Computed values

1. MgCr$_{4}$O$_{8}$ (space group F$\bar{4}$3m), -0.5% biaxial strain parallel to (001): PBE density 4.147 g/cm³, mean distance to the nearest neighbour 1.946 Å, shortest distance from O to its first shell of neighbours 1.928 Å, longest distance from O to its first shell of neighbours 2.005 Å, strain normal to the (001) plane 0.546 %
2. HfZr$_{4}$Ti$_{3}$Si$_{8}$ (space group Pm), -1.5% biaxial strain parallel to (001): PBE density of states within about 0.4 eV of the Fermi level 0.351 states/eV per atom, energy relative to the unstrained cell 7.629 meV/atom, mean in-plane stress, positive in tension -4.952 GPa
3. PbSi$_{5}$N$_{8}$ (space group R$\bar{3}$m): HSE06@PBE computed smallest direct gap 2.314 eV
4. SnSiO4 (space group P21/c): PBE0@PBE computed smallest direct gap 4.718 eV
5. K$_{2}$TaPO$_{6}$ (space group Fm$\bar{3}$m): PBEsol (remark: doubtful) hole mass (harmonic mean over directions) 1.294 m_e
6. Au$_{2}$CoSn (space group C2/m), under 0.5 GPa: PBE (remark: doubtful: it relaxed to a cell whose proportions differ from the given one's by over 8%) magnetic moment 0.5 μB per atom
7. Cs$_{2}$MnSe$_{2}$O$_{6}$ (space group R$\bar{3}$m): r²SCAN largest spin moment on one atom 4.580 μB
8. ferroelectric orthorhombic zirconium(IV) oxide, -0.5% biaxial strain parallel to (001): PBEsol (remark: doubtful) electron effective mass 1.23 electron masses
9. NaLiNb$_{2}$O$_{6}$ (space group R3), +0.8% biaxial strain parallel to (0001): PET-OMAD-S+D3(BJ) (machine-learned potential) volume 12 Å³ per atom
10. HgZnTe$_{2}$ (space group R3m): PET-OMat-S+D3(BJ) (machine-learned potential) volume 32 Å³ per atom
11. Hf$_{5}$CN$_{4}$ (space group R$\bar{3}$m): r²SCAN (remark: doubtful: it includes the strain energy of another functional's geometry) formation energy -1.8 eV per atom
12. ZrSnO$_{4}$, two-dimensional crystal: AM05 ionization energy 8.0 eV
13. cubic boron monophosphide: GW (G0W0 from PBE) computed band gap 2.0 eV; vs experiment: band gap 2.0 eV (298 K)
14. TaNb$_{2}$C$_{3}$ (space group P$\bar{3}$m1), -1.6% biaxial strain parallel to (0001): MACE-MPA-0 (machine-learned potential) volume 11 Å³ per atom
15. Mo$_{4}$CoPtNi$_{2}$ (space group P4/mmm): PBE (remark: doubtful: it includes the strain energy of another functional's geometry) formation energy -0.1 eV per atom
16. InGaAlP$_{3}$ (space group Cm), under 1 GPa: PBE computed smallest direct gap 1.558 eV
17. Pb$_{4}$SnSe$_{5}$ (space group I4/mmm), +1.6% axial strain in the [001] direction: WC computed band gap 0.2 eV
18. wurtzite aluminium arsenide (space group P6$_{3}$mc): LDA bulk modulus 75 GPa; vs experiment: AlAs (zincblende, F-43m): bulk modulus 77 GPa
19. Fe3Co2 (space group I4/mmm), +2.25% biaxial strain in the (001) plane, other dimensions held: PBEsol (remark: doubtful) density of states within about 0.2 eV of the Fermi level 0.676 states/eV per atom, spin polarisation near the Fermi level -56.86 %, energy relative to the unstrained cell 15.16 meV/atom
20. SnPtS$_{4}$ (space group P2/m), under 2 GPa: vdW-DF-cx computed smallest direct gap 0.557 eV
21. ErAs (space group Fm-3m): PBEsol (remark: without LO-TO splitting) highest zone-center phonon 168 cm⁻¹
22. CoCu (space group Pmmn): PBEsol density 9.382 g/cm³, mean distance to the nearest neighbour 2.421 Å, lattice constant a 2.484 Å, lattice constant b 3.479 Å, lattice constant c 5.018 Å, mean distance from the Co site to its 12 nearest neighbours 2.474 Å
23. Li$_{2}$CaTa$_{2}$O$_{7}$ (space group I4/mmm): PBE electron effective mass 0.44 electron masses
24. MnFe2PdNi2 (space group Cm), -1.2% biaxial strain in the (001) plane: SevenNet-l3i5 (machine-learned potential) volume 12 Å³ per atom
25. SrZrPt$_{2}$Bi$_{2}$ (space group R3m), +0.75% biaxial strain parallel to (0001): PBE density of states within about 0.2 eV of the Fermi level 0.162 states/eV per atom, energy relative to the unstrained cell 0.930 meV/atom, mean in-plane stress, positive in tension 0.946 GPa
26. Au$_{4}$In$_{7}$Sb (space group Amm2): PET-OMAD-S (machine-learned potential) volume 24 Å³ per atom
27. CsCl-type MgSc: r²SCAN (remark: without LO-TO splitting) highest zone-center phonon 269 cm⁻¹
28. matlockite-type SrFBr: PBEsol (remark: doubtful) hole mass (harmonic mean over directions) 1.171 m_e
29. MgSnTa$_{2}$O$_{8}$ (space group Amm2), +1% biaxial strain parallel to (010): PBE electron effective mass 1.08 electron masses
30. NbTi3O8 (space group C2/m): PBEsol mean distance from the Ti site to its 6 nearest neighbours 1.974 Å
31. BN (boron nitride) (space group P$\bar{6}$m2), +3% biaxial strain parallel to (0001): r2SCAN+rVV10 volume 9 Å³ per atom; vs experiment: unstrained BN (F-43m): volume 5.91 Å³/atom (diffraction)
32. CrI$_{3}$ (chromic iodide), two-dimensional crystal: PBE computed band gap 1.3 eV